Calculated properties

Calculations on Y3InAlN5 [R3m] with DFT (r2SCAN) yield a volume of 13.0 Å³ per atom. With DFT (r2SCAN), we obtain for Sc6ZnAl5 [Cmmm] a volume of 19.1 Å³ per atom. Calculations on CaCuO2 [Cmmm] with MACE-MPA-0 (machine-learned potential) yield a volume of 12.1 Å³ per atom. With SevenNet-l3i5 (machine-learned potential), we obtain for ScNb4Fe5 [P4/mmm] (+2.4% uniaxial strain along [100]) a volume of 14.7 Å³ per atom. Calculations on HfTaV2O6 [R3] with DFT (PBEsol) (remark: not the ground state; doubtful: it relaxed to a cell whose proportions differ from the given one's by over 8%) yield a volume of 10.9 Å³ per atom. With DFT (PBEsol), we obtain for NiPd2Sn4 [Cm] (-1.5% biaxial strain in the (010) plane) a volume of 19.1 Å³ per atom. Calculations on MoPd12 [Im-3] with r²SCAN-L yield a volume of 15.8 Å³ per atom. Calculations on C3H4I2O2 [P21/c] (at 0.5 GPa) with r²SCAN+D3(BJ)-ATM yield a volume of 15.7 Å³ per atom. When C3H4I2O2 (P21/c) at ambient pressure is measured, the volume is 16.35 Å³/atom (130 K, diffraction). Calculations on SiH4 [I-43m] (-0.8% biaxial strain in the (111) plane) with HSE06+D3 (remark: doubtful: two programs disagree under rVV10) yield a volume of 13.9 Å³ per atom. Calculations on Ag5Al6 [Immm] with PET-OMat-S (machine-learned potential) (remark: doubtful: it relaxed to a cell whose proportions differ from the given one's by over 8%) yield a volume of 17.6 Å³ per atom. Calculations on W3Mo2N5 [Cm] (+0.5% biaxial strain in the (001) plane) with PET-OMat-S (machine-learned potential) yield a volume of 10.3 Å³ per atom. With DFT (PBEsol), we obtain for MgCd2HgS4 [P3m1] a volume of 24.4 Å³ per atom. With MACE-MPA-0 (machine-learned potential), we obtain for RhB [P63/mmc] a volume of 10.2 Å³ per atom. Calculations on Ba2SnOS3 [Immm] with DFT (PBEsol) yield a volume of 23.7 Å³ per atom. With DFT (PBEsol), we obtain for SmMnGe [P4/nmm] a volume of 19.2 Å³ per atom. Calculations on LiZr3O6 [Cm] with DFT (r2SCAN) yield a volume of 12.6 Å³ per atom. Calculations on Li2SrAsP [I4mm] with vdW-DF-C09 yield a volume of 19.2 Å³ per atom. With PBEsol+D3(BJ), we obtain for AgBGeS4 [I-4] a volume of 18.8 Å³ per atom. With GFN1-xTB (tight binding), we obtain for Ga4Al3As7 [R3] (at 4 GPa) a volume of 21.7 Å³ per atom. With HSE06+D3, we obtain for C7H4BrNO [P21] (at 4 GPa) a volume of 9.8 Å³ per atom. In the lab, C7H4BrNO (P21) at ambient pressure shows a volume of 11.71 Å³/atom (100 K, diffraction). With hybrid DFT (HSE06), we obtain for RaMgAsH [P3m1] a volume of 23.8 Å³ per atom. Calculations on Ga2AlP3 [Cm] (Cm order with 39% unlike pairs) with PET-OMat-S (machine-learned potential) yield a volume of 20.9 Å³ per atom. With MACE-MPA-0 (machine-learned potential), we obtain for U2N2Se [P-3m1] a volume of 17.5 Å³ per atom. Calculations on AlAsSiS [P3m1] (+0.5% biaxial strain in the (0001) plane) with r²SCAN+D3(BJ) yield a volume of 22.6 Å³ per atom. With DFT (PBEsol), we obtain for A15 V3Ir a volume of 13.2 Å³ per atom. In experiments on V3Ir (Pm-3n), the volume is 13.70 Å³/atom (diffraction). Calculations on PdNiGe2 [P21/m] with rev-vdW-DF2 yield a volume of 15.4 Å³ per atom. With HISS, we obtain for Y6In3O2 [I4/mmm] a volume of 24.6 Å³ per atom. Calculations on NaIn3Sb2Te2 [P-4m2] with DFT (r2SCAN) yield a volume of 36.9 Å³ per atom. With DFT (r2SCAN), we obtain for MgCdSc3Ag [I4/mmm] a volume of 21.5 Å³ per atom. Calculations on C12H4I4O2S4 [P-1] with rVV10 yield a volume of 16.7 Å³ per atom. In the lab, C12H4I4O2S4 (P-1) shows a volume of 17.76 Å³/atom (300 K, diffraction). With DFT (r2SCAN), we obtain for YSc2Ga2N5 [I4/mmm] a volume of 11.6 Å³ per atom. With PET-OMat-S+D3(BJ) (machine-learned potential), we obtain for C6HF5O [Cc] (-1% uniaxial strain along [100]) a volume of 11.9 Å³ per atom. In experiments on unstrained C6HF5O (Cc), the volume is 12.02 Å³/atom (292 K, diffraction).